{"compound": "Sc2Ta4O2Se11", "space_group": "P-1", "method": "HSE06 hybrid DFT", "calculated smallest direct gap [eV]": 1.00, "bandgap calculated with spin–orbit coupling (SOC) [eV]": 0.94}
{"compound": "Tl2Te3", "space_group": "Pnma", "method": "r2SCAN meta-GGA", "calculated smallest direct gap [eV]": 0.63, "experimental value": "Tl2Te3 (C2/c): band gap 0.7 eV (single crystal, conductivity and Hall effect)"}
{"compound": "PSBr", "space_group": "P2_1/c", "method": "HSE06 hybrid DFT", "calculated smallest direct gap [eV]": 3.31}
{"compound": "BaYIO6", "space_group": "P312", "method": "r2SCAN meta-GGA", "calculated smallest direct gap [eV]": 3.03}
{"compound": "Ac2MgGeO6", "space_group": "Fm-3m", "method": "HSE06 hybrid DFT", "calculated smallest direct gap [eV]": 5.50}
{"compound": "Sc2Br3Cl3", "space_group": "P31m", "method": "HSE06 hybrid DFT", "calculated smallest direct gap [eV]": 4.59}
{"compound": "CaSn2O5", "space_group": "Cmcm", "method": "HSE06 hybrid DFT", "calculated smallest direct gap [eV]": 3.30}
{"compound": "CsCuF6", "space_group": "R-3", "method": "HSE06 hybrid DFT", "calculated smallest direct gap [eV]": 2.93}
{"compound": "B2TeSe4", "space_group": "I4/m", "method": "HSE06 hybrid DFT", "calculated smallest direct gap [eV]": 2.10}
{"compound": "AcBiOS2", "space_group": "C2/m", "method": "HSE06 hybrid DFT", "calculated smallest direct gap [eV]": 1.47}
{"compound": "potassium lutetium double phosphate (K3Lu(PO4)2)", "space_group": "P-3m1", "method": "r2SCAN meta-GGA", "calculated smallest direct gap [eV]": 5.89}
{"compound": "LaCd3N3", "space_group": "P6_3/m", "method": "HSE06 hybrid DFT", "calculated smallest direct gap [eV]": 0.52, "mass density [g/cm³]": 6.68, "energy relative to competing phases [meV atom⁻¹]": 376}
{"compound": "InHfCl4F", "space_group": "C2/m", "method": "HSE06 hybrid DFT", "calculated smallest direct gap [eV]": 3.88}
{"compound": "ordered SrSn0.5Ge0.5O3", "space_group": "I4/m", "method": "r2SCAN meta-GGA", "calculated smallest direct gap [eV]": 2.01}
{"compound": "CsAu", "space_group": "Fm-3m", "method": "HSE06 hybrid DFT", "calculated smallest direct gap [eV]": 2.64, "mass density [g/cm³]": 5.29, "energy relative to competing phases [meV atom⁻¹]": 12, "experimental value": "CsAu (CsCl type, Pm-3m): density 7.065 g/cm³"}
{"compound": "Ba3Ga2O5Cl2", "space_group": "I2_13", "method": "HSE06 hybrid DFT", "calculated smallest direct gap [eV]": 5.18}
{"compound": "Li2MgCl4", "space_group": "Pmn2_1", "method": "DFT (PBEsol)", "calculated smallest direct gap [eV]": 5.46}
{"compound": "ThZnAs2", "space_group": "P3m1", "method": "HSE06 hybrid DFT", "calculated smallest direct gap [eV]": 1.47, "mass density [g/cm³]": 7.11}
{"compound": "NaYTe2", "space_group": "R-3m", "method": "r2SCAN meta-GGA", "calculated smallest direct gap [eV]": 2.52}
{"compound": "Tl4GeO4", "space_group": "I4_1/a", "method": "r2SCAN meta-GGA", "calculated smallest direct gap [eV]": 2.13}
{"compound": "Rb7Au3W2O8", "space_group": "P-42m", "method": "HSE06 hybrid DFT", "calculated smallest direct gap [eV]": 0.27}
{"compound": "BaGaH5", "space_group": "F-43m", "method": "HSE06 hybrid DFT", "calculated smallest direct gap [eV]": 3.69}
{"compound": "Ca2SnS3", "space_group": "P-3m1", "method": "HSE06 hybrid DFT", "calculated smallest direct gap [eV]": 2.25, "bandgap calculated with spin–orbit coupling (SOC) [eV]": 2.21, "mass density [g/cm³]": 3.42, "energy relative to competing phases [meV atom⁻¹]": 61}
{"compound": "Zn2AlSbSe2", "space_group": "P3m1", "method": "HSE06 hybrid DFT", "calculated smallest direct gap [eV]": 0.91}